| Compound | Space group | Case | Functional | Volume per atom [A^3/atom] | observed |
|---|---|---|---|---|---|
| FeIr4Rh | Pmmm | - | r2SCAN | 13.8 | - |
| Nb2O7Ti4 | I4/mmm | - | r2SCAN | 10.9 | - |
| Ca2H4Ru | I4/mmm | - | r2SCAN | 12.6 | - |
| NaZnNb3O9 | Cc | - | r2SCAN | 12.2 | - |
| KAlTiO4 | Pnn2 | - | r2SCAN | 16.0 | - |
| Y2S3 | R-3c | no spin | r2SCAN+rVV10 | 25.1 | Y2S3 (P21/m): volume 23.57 Å³/atom (293 K, diffraction) |
| Li4MgSi2 | R3m | - | r2SCAN | 15.4 | - |
| CsNaTe3Zr | Cmcm | - | r2SCAN | 36.0 | - |
| SiO2 | P21 | - | r2SCAN+rVV10 | 15.8 | SiO2 (P3221): volume 12.57 Å³/atom (diffraction) |
| Ga2SSr2 | R-3m | - | r2SCAN | 26.5 | - |
| Ba3ZnNb2O9 | P-3m1 | - | r2SCAN | 13.8 | - |
| BNa3O3 | Pnnm | - | r2SCAN | 11.9 | BNa3O3 (P21/c): volume 12.18 Å³/atom (diffraction) |